{"formula": "chalcopyrite CuGaTe2", "case": "(110) slab, against: water", "xc": "band alignment (HSE06, as a correction to r²SCAN+rVV10)", "band-edge margin for hydrogen production at pH 7 with the HSE06 hybrid functional [eV]": 0.28, "HSE06 driving force for water oxidation at pH 7 [eV]": -0.11, "limiting driving force for water splitting at pH 7 (HSE06) [eV]": -0.11}
{"formula": "Co16Si15P", "sg": "Fm-3m", "xc": "r2SCAN", "volume per atom [Å3/atom]": 10.6}
{"formula": "O13V6", "sg": "C2/m, no. 12", "experimental value": "volume = 11.49 Å³/atom (diffraction)", "xc": "r²SCAN+U+rVV10", "volume per atom [Å3/atom]": 11.4}
{"formula": "calcite-type BInO3", "sg": "R-3c, no. 167", "case": "(10-17) slab", "xc": "r2SCAN", "E_surf [J/m2]": 1.20}
{"formula": "Hf7W(P2O7)8", "sg": "P1", "xc": "r2SCAN", "mass per unit volume [g/cm3]": 4.02, "E_compound − E_competing phases [meV per atom]": 3, "cohesive energy (E_coh) [eV per atom]": 6.12}
{"formula": "BCrF5", "sg": "C2/c, no. 15", "xc": "r2SCAN", "E_form [eV per atom]": -2.91}
{"formula": "GeHfTi2", "sg": "Cmcm, no. 63", "xc": "r2SCAN", "maximum local magnetic moment [Bohr magnetons]": 0.62, "magnetisation μ0M [T]": 0.00, "magnitude of the spin polarization at the Fermi level [%]": 0.00, "energy gain of the FM state over the most stable alternative spin configuration [meV per magnetic atom]": -16}
{"formula": "Hg8Mg8OS31Zn16", "sg": "Cm, no. 8", "xc": "r²SCANh", "calculated bandgap energy [eV]": 2.49}